DFT results

[r2SCAN+U] CsVI3 [P63/mmc]: largest atomic moment = 2.68 μB, magnetisation = 0.00 T, lead of parallel spins over the best other order = -51 meV per magnetic atom; vs expt.: ordered moment 1.64 μB (CsNiCl3 type, for V, neutron diffraction)
[DFT (PBE)] monoclinic AgLa2MnO6 [P21/c, monoclinic]: largest atomic moment = 2.26 μB, magnetisation = 0.18 T, lead of parallel spins over the best other order = 19 meV per magnetic atom
[r2SCAN meta-GGA] cubic LiMnPtSn [F-43m, cubic]: largest atomic moment = 4.09 μB, magnetisation = 0.75 T, size of the spin polarisation at Fermi level = 19 %, lead of parallel spins over the best other order = 43 meV per magnetic atom
[r2SCAN meta-GGA] MnTcO4 [P21/c]: largest atomic moment = 2.43 μB, magnetisation = 0.00 T, lead of parallel spins over the best other order = -112 meV per magnetic atom
[DFT (PBE)] alpha-Fe2O3: largest atomic moment = 3.81 μB, magnetisation = 2.18 T; vs expt.: ordered moment 5 μB (α, corundum, for Fe), saturation magnetisation 0.00314 T (hematite, weak moment from spin canting)
[r2SCAN meta-GGA] hexagonal Ta2V3Fe [P63/mmc, hexagonal]: largest atomic moment = 1.63 μB, magnetisation = 0.12 T, size of the spin polarisation at Fermi level = 33 %, lead of parallel spins over the best other order = 24 meV per magnetic atom
[r2SCAN meta-GGA] RbCuMn3S4 [P2/m]: largest atomic moment = 3.83 μB, magnetisation = 0.00 T, size of the spin polarisation at Fermi level = 0.0 %
[r2SCAN meta-GGA] tetragonal CoPO4 [I-4, tetragonal]: largest atomic moment = 2.83 μB, magnetisation = 0.00 T, lead of parallel spins over the best other order = -30 meV per magnetic atom; vs expt.: CoPO4 (Pnma): ordered moment 3.1 μB (for Co, neutron powder diffraction)
[r2SCAN+U] Cs4Rb3Fe2F11 [I4/mmm] (remark: the magnetic order is undecided): largest atomic moment = 3.43 μB, magnetisation = 0.00 T
[r2SCAN+U+rVV10] orthorhombic Mn2FeO3F [Ima2, orthorhombic]: largest atomic moment = 4.16 μB, magnetisation = 0.00 T, lead of parallel spins over the best other order = -134 meV per magnetic atom
[r2SCAN meta-GGA] rhombohedral KMnInS3 [R3m, rhombohedral]: largest atomic moment = 4.14 μB, magnetisation = 0.00 T, lead of parallel spins over the best other order = -114.1 meV per magnetic atom
[DFT (PBE)] Gd4MgZn [P4/mmm]: largest atomic moment = 7.28 μB, magnetisation = 2.07 T, size of the spin polarisation at Fermi level = 27 %, lead of parallel spins over the best other order = 9 meV per magnetic atom
[r2SCAN+rVV10] tetragonal CrSbO4 [I41md, tetragonal]: largest atomic moment = 2.37 μB, magnetisation = 0.00 T, lead of parallel spins over the best other order = -15 meV per magnetic atom
[r2SCAN+rVV10] CuCoSc2O6 [R3]: largest atomic moment = 0.87 μB, magnetisation = 0.23 T, lead of parallel spins over the best other order = 87 meV per magnetic atom
[DFT (PBE)] tetragonal EuCo2P2 [I4/mmm, tetragonal]: largest atomic moment = 6.67 μB, magnetisation = 0.00 T, size of the spin polarisation at Fermi level = 0.0 %, lead of parallel spins over the best other order = -4 meV per magnetic atom
[r2SCAN meta-GGA] tetragonal URhC2 [P4/nmm, tetragonal]: largest atomic moment = 1.41 μB, magnetisation = 0.00 T, size of the spin polarisation at Fermi level = 0.0 %, lead of parallel spins over the best other order = -24 meV per magnetic atom
[r2SCAN meta-GGA] tetragonal NdMnRhGe2 [I-4m2, tetragonal] (remark: 4f moments left out): largest atomic moment = 3.62 μB, magnetisation = 0.00 T, size of the spin polarisation at Fermi level = 0.0 %, lead of parallel spins over the best other order = -96.4 meV per magnetic atom
[r2SCAN+U] Na11Ni4Te3O19 [P1] (remark: the magnetic order is undecided): largest atomic moment = 1.69 μB, magnetisation = 0.03 T, lead of parallel spins over the best other order = -2 meV per magnetic atom
[r2SCAN+U] Li3Ag2FeCl8 [C2/m]: largest atomic moment = 4.04 μB, magnetisation = 0.00 T, lead of parallel spins over the best other order = -9 meV per magnetic atom
[r2SCAN+rVV10] rhombohedral K2Cr(BO3)2 [R-3m, rhombohedral] (remark: the magnetic order is undecided): largest atomic moment = 1.87 μB, magnetisation = 0.19 T, size of the spin polarisation at Fermi level = 100 %, lead of parallel spins over the best other order = -0.1 meV per magnetic atom
[r2SCAN meta-GGA] hexagonal BaReO3 [P63/mmc, hexagonal]: largest atomic moment = 1.15 μB, magnetisation = 0.00 T
[r2SCAN+U] monoclinic V2TcO5 [C2/c, monoclinic] (remark: the magnetic order is undecided): largest atomic moment = 1.60 μB, magnetisation = 0.00 T, lead of parallel spins over the best other order = -45 meV per magnetic atom
[r2SCAN+U] orthorhombic Mn2TiO4 [Fddd, orthorhombic]: largest atomic moment = 4.09 μB, magnetisation = 0.00 T, lead of parallel spins over the best other order = -35 meV per magnetic atom; vs expt.: Mn2TiO4 (spinel, Fd-3m): saturation moment per atom 0.0643 μB; Mn2TiO4 (α, P4122): ordered moment 4.8 μB (for Mn, Mn II and Mn III sites, neutron diffraction)
[r2SCAN meta-GGA] monoclinic MnNi2Zn2 [P2/m, monoclinic]: largest atomic moment = 3.66 μB, magnetisation = 0.00 T, size of the spin polarisation at Fermi level = 0.0 %, lead of parallel spins over the best other order = -14 meV per magnetic atom